Computed values

LaAcCoAlO6 (P4/nmm), (100) surface, no spin | r²SCAN | surface energy σ: 1.75 J/m^2
TlV5S10 (Cm) | r²SCAN | formation energy per atom: -1.02 eV per atom
face-centered cubic Ac | r²SCAN | formation energy per atom: 0.00 eV per atom
triclinic Ga2RuSb6 (P-1) | r²SCAN+rVV10 | bulk modulus B0: 74 GPa
FeB-type BTi(102) surface | r²SCAN | surface energy σ: 2.99 J/m^2
hexagonal Cl2Er (P63/mmc) | r²SCAN+D4 | mean atomic volume: 25.0 Å^3/atom
CuVO4 (Imma) | r²SCAN+U | G-modulus: 50 GPa | Young's modulus: 126 GPa
tetragonal F2Se3Zn4 (I41/amd) | r²SCAN+rVV10 | mean atomic volume: 19.4 Å^3/atom
Ga2Mo3O12 (Ia-3d) | r²SCAN+U | magnetic moment: 0.00 μ_B/atom
Sr2MnSi2O7 (P-421m) | r²SCAN+U | bulk modulus B0: 91 GPa
orthorhombic HK3MoO5 (Pnma) | HSE | theoretical smallest direct gap: 5.20 eV | theoretical band gap with SOC: 5.19 eV | density ρ: 2.57 g/cm3 | formation energy with respect to competing phases: -2 meV/atom
orthorhombic AgBa2O5Ta (Cmcm) | r²SCAN | bulk modulus B0: 102 GPa
monoclinic C12Hf23MgN12 (Pm) | r²SCAN | mean atomic volume: 12.0 Å^3/atom
MgAl4As4Te (Pca21) | r²SCAN | ε∞ (r2SCAN): 7.60
tetragonal Ir3PdSi2 (P-4m2) | r²SCAN | density ρ: 13.82 g/cm3 | formation energy with respect to competing phases: 16 meV/atom | atomization energy per atom: 6.39 eV per atom | electronic density of states at the Fermi level N(EF): 0.50 per eV per atom
tetragonal Ga3Ni4Sn2 (I4/mmm) | GGA-PBEsol | density ρ: 8.63 g/cm3 | formation energy with respect to competing phases: 98 meV/atom | electronic density of states at the Fermi level N(EF): 0.46 per eV per atom
tuite (Ca3O8P2), Cu interstitial (Cu_{i}) | the study of a defect (r²SCAN, against HSE06's band edges) | mid-gap defect formation energy in the most favourable chemical-potential limit: 4.07 eV | formation energy of the interstitial with the Fermi level at midgap, referenced to the pure element: 4.07 eV
CaFe2P2 (I4/mmm) | GGA-PBEsol | mean atomic volume: 13.8 Å^3/atom; vs measured: volume 14.84 Å³/atom (diffraction)
orthorhombic CuInNiPt (Pmmm) | r²SCAN | G-modulus: 68 GPa | Young's modulus: 180 GPa
monoclinic HfInLiS6Zr(010) surface (C2/c) | r²SCAN+rVV10 | surface energy σ: 0.62 J/m^2
PtMo2N3 (P-6m2) | r²SCAN | density ρ: 10.89 g/cm3 | atomization energy per atom: 5.68 eV per atom | electronic density of states at the Fermi level N(EF): 0.314 per eV per atom
monoclinic O4RbScSn (Pm) | r²SCAN | hydrogenic donor binding energy: 109.9 meV | orbit radius of a donor electron in the hydrogenic model: 7.3 Å | effective static dielectric constant seen by a point charge: 9.4
tetragonal Ge2Hf2NaOV2 (P4/nmm) | r²SCAN | bulk modulus B0: 111 GPa
trigonal B18N3Sc14Sn4 (P-3m1) | GGA-PBEsol | magnetic moment: 0.00 μ_B/atom